Simulation summary

F6GeK2Mn in R-3, under biaxial strain of +2% in the (0001) plane by PET-OMat-S (machine-learned potential) → strain energy per atom 3.653 meV per atom, average in-plane stress (tensile positive) 1.784 GPa
carbon dioxide in P4_2/mnm by r2SCAN+D3(BJ) (remark: without LO-TO splitting) → highest Γ-point phonon frequency 2371 1/cm; vs experiment: CO2 (alpha-CO2 (cubic), Pa-3): highest zone-centre phonon = 2344 cm⁻¹ (film, 65 K, infrared transmission spectroscopy)
lead(IV) sulfide in P2_1/c by LDA (remark: without LO-TO splitting) → highest Γ-point phonon frequency 486 1/cm
InPt6Ti in P4/mmm by PET-MAD-S 1.6 (machine-learned potential) → K_0 180 GPa
Co4Cu3 in I4/mmm, same cell size and shape as Co4Pt3 by r²SCAN → S-wave velocity of the polycrystalline material 2.428 km s⁻¹, Debye temperature from elastic constants 342.9 K
SbNO in I212121, -4.5% uniaxial strain along [001], other dimensions held by HSE → calculated E_gap 2.60 eV
simple cubic silicon, under biaxial strain of +1.5% in the (001) plane by LDA → density of states within about 0.2 eV of the Fermi energy 0.438 states/eV per atom, average v_F 13.04 10⁵ m/s
TaIrCuAl5 in P3m1 by rev-vdW-DF2 (remark: doubtful: it includes the strain energy of another functional's geometry) → heat of formation -0.31 eV/atom